First-principles data

Na2SiB3 in R-3m by HSE06 → computed least direct gap 1.74 eV
MgAlBO4 in Pnma by r2SCAN+U, scaled to measurement → energy of Mn²⁺'s emission from r2SCAN+U 1.82 eV
Au6Pd17Ti3Mg2 in P4/mmm, #123 by r2SCAN → bulk modulus 169 GPa
W3LiSi6 in P4/nmm, #129 by HSE06 → computed band gap 0.00 eV
Sc6CsTe8 in Pmma, #51 by r2SCAN → magnetic moment 0.00 μB per atom
ZrMgCa3O6 in R-3c, #167 by HSE06 → computed band gap 5.72 eV
tellurium in Pnnm, #58 by r2SCAN+rVV10 → volume 37.0 Å³ per atom; vs experiment: Te (P3121): volume = 33.94 Å³/atom (diffraction)
Al4Zr2C5 in R-3m, #166 by r2SCAN → bulk modulus 193 GPa
barium disilicate (21-30) in P3_121, #152 by r2SCAN (remark: perhaps lowered by a distortion) → surface energy 0.78 J/m²
orthorhombic TiGdO3 by r2SCAN+U (on a learned potential's structures, which DFT didn't relax again where its forces were small, with any size correction from that potential's own relaxations) (remark: here with no correction for the supercell's size) → migration barrier for O by vacancies along the easiest path 1.41 eV
Ti5Gd7O20 in Pmc2_1, #26 by r2SCAN → density 6.37 g/cm³, energy above competing phases 41 meV/atom, cohesive energy 6.96 eV/atom
Be3B2O3N2 (10-14) in R3m, #160 by r2SCAN → surface energy 2.18 J/m²
TiCu2O3 in Pccm, #49 by r2SCAN+U → bulk modulus 120 GPa
Ta3CsTeSe3S2 in Amm2, #38 by r2SCAN → shear modulus 19 GPa, Young's modulus 48 GPa
Bi6Sr4Se13 in P2_1/m, #11 by r2SCAN+rVV10 → formation energy -1.12 eV per atom
MgZr4N5 in I4/m, (310) surface by r2SCAN → surface energy 1.55 J/m²
AuTaN2 in P42/mcm by HSE06 → computed band gap 0.73 eV
Lu2VO8As in I-4m2, #119 by r2SCAN+rVV10 → computed least direct gap 3.83 eV
Li3V4B10F2 in R-3m by r2SCAN → volume 8.2 Å³ per atom
MoNb3TmS8 in Cmcm, #63 by r2SCAN → bulk modulus 83 GPa
thulium(III) formate (11-20) in R3m, #160 by r2SCAN+rVV10 (remark: 4f levels left out) → semilocal electron affinity 2.05 eV, semilocal ionisation energy 6.48 eV
ZrSc2Y2GdO12 in P1, #1 by HSE06 → computed band gap 5.32 eV
In2TiO5 in Pnma by r2SCAN+rVV10 → formation energy -2.37 eV per atom
Pt3Er4Nd3 in P6_3mc, #186 by r2SCAN → formation energy -0.89 eV per atom